First-principles data

We ran r2SCAN+rVV10 on Na2LaIO6 (R-3) and found that its bulk elastic modulus is 100 GPa.

As measured, NaV2O4 (C2/c) has a volume of 11.58 Å³/atom (293 K, diffraction). We ran r2SCANh on NaV2O4 (Pnma) and found that its average volume per atom is 10 Å3/atom.

We ran r2SCAN+rVV10 on TaNi2Be (Fm-3m) and found that its total magnetic moment per atom is 0.0 μB per atom.

We ran DFT-r2SCAN on KMn2AsS (Cmcm) and found that its theoretical density is 3.69 g/cm^3, its ΔE vs. competing phases is -31 meV per atom and its crystal binding energy relative to isolated atoms is 3.57 eV per atom.

We ran r2SCAN+rVV10 on ReTcCl8 (Pc) and found that its calculated band gap is 1.1 eV.

In the lab, PrZr3F15 (R3m) shows a volume of 14.09 Å³/atom (293 K, diffraction). We ran DFT-PBE on PrZr3F15 (R3m) and found that its average volume per atom is 15 Å3/atom.

When K3Ba3Bi2Sb (Imm2) is calculated with DFT-HSE06, the calculated band gap is 1.4 eV.

We ran PBEsol+DMFT at 600 K with a fixed double counting, paramagnetic on Ag2MnGaTe4 (I-4) (double counting: fixed, kelvin: 600) and found that its DMFT spectral gap in the paramagnetic state is 0.0 eV, its largest long-lived local moment along one axis in paramagnetic DMFT is 4.2 Bohr magnetons and its largest instantaneous local magnetic moment along one axis from DMFT is 4.25 Bohr magnetons.

When CaFe11O16 (P1) is calculated with r2SCAN+U (remark: the magnetic order is undecided), the max. atomic moment is 3.98 Bohr magnetons, the spontaneous magnetization is 0.00 T and the min(E_non-FM) − EFM is -121 meV per magnetic atom.

When Mn2Fe2GeN5 (C2) is calculated with DFT-r2SCAN, the formation energy is -0.3 eV per atom.

We ran DD-RSH-CAM with spin-orbit coupling on MgAl7P7Te (Pmc2_1) and found that its calculated band gap is 2.7 eV.

When Li6RhBr8 (I4/mmm) is calculated with r2SCAN+rVV10 (remark: the magnetic order is undecided), the total magnetic moment per atom is 0.1 μB per atom.